- SrAuAl₃ in I4mm, no. 107: DFT-PBEsol (remark: without LO-TO splitting) highest Γ-point phonon frequency 318 cm⁻¹
- MnCo₅Ni₂ in I4/mmm, no. 139, on the lattice of MnCo5Pt2: DFT-PBEsol min. optical phonon freq. at Γ (imag. as negative) 79.78 cm⁻¹
- EuAg₄Sb₂ in R-3m, no. 166: DFT-PBEsol average volume per atom 21.5 Å³/atom; vs experiment: volume = 22.72 Å³/atom (295 K, diffraction)
- B2PAs in P-4m2, at 4 GPa: hybrid DFT (HSE06) computed energy band gap 1.77 eV
- LiBeP in P4/nmm, no. 129: PBEsol+D3(BJ) hole effective mass (harmonic mean over directions) 0.345 m₀
- θ-alumina, -1% uniaxial strain along [010]: DFT (r2SCAN) (remark: without LO-TO splitting) highest Γ-point phonon frequency 847 cm⁻¹; vs experiment: unstrained Al2O3 (corundum, R-3c): highest zone-centre phonon = 751 cm⁻¹ (ceramic, Raman backscattering)
- MgB₂SeS₃ in Cm, no. 8, +2.25% biaxial strain in the (100) plane: DFT (r2SCAN) (remark: without LO-TO splitting) highest Γ-point phonon frequency 754 cm⁻¹
- NaBaAgSnS₄ in I-4, no. 82: SCAN (remark: doubtful: it includes the strain energy of another functional's geometry) E_f -1.17 eV atom⁻¹
- CsTaF₃ in Pm-3m, no. 221: DFT (r2SCAN) (remark: doubtful: a missing or small moment may come from starting with too little spin, or none) average DOS within approximately ±0.4 eV of the Fermi level 0.907 states/eV per atom
- CdCu₂SiSe₄ in I-42m, no. 121: MACE-MPA-0 (machine-learned potential) B_0 58 GPa
- La₂Rh₃Al in R-3m, no. 166: WC average DOS within approximately ±0.2 eV of the Fermi level 0.397 states/eV per atom
- Rb4Se3S in P3m1: DFT (r2SCAN) min. optical phonon freq. at Γ (imag. as negative) 37.84 cm⁻¹
- manganese aluminum boride MAB phase: hybrid DFT (HSE06) average volume per atom 8.8 Å³/atom; vs experiment: volume = 9.35 Å³/atom (diffraction)
- Ag₃Cu in P4/mmm, no. 123: MS0 average volume per atom 15.5 Å³/atom
- Na₂LaO₆I in R-3, no. 148, -2% biaxial strain in the (11-20) plane: DD-PBE0 computed energy band gap 5.81 eV
- bct silicon in I4/mmm, no. 139, at 2 GPa: DFT (r2SCAN) (remark: without LO-TO splitting) highest Γ-point phonon frequency 556 cm⁻¹; vs experiment: Si (diamond cubic, Fd-3m) at ambient pressure: highest zone-centre phonon = 520.4 cm⁻¹ (Raman spectroscopy)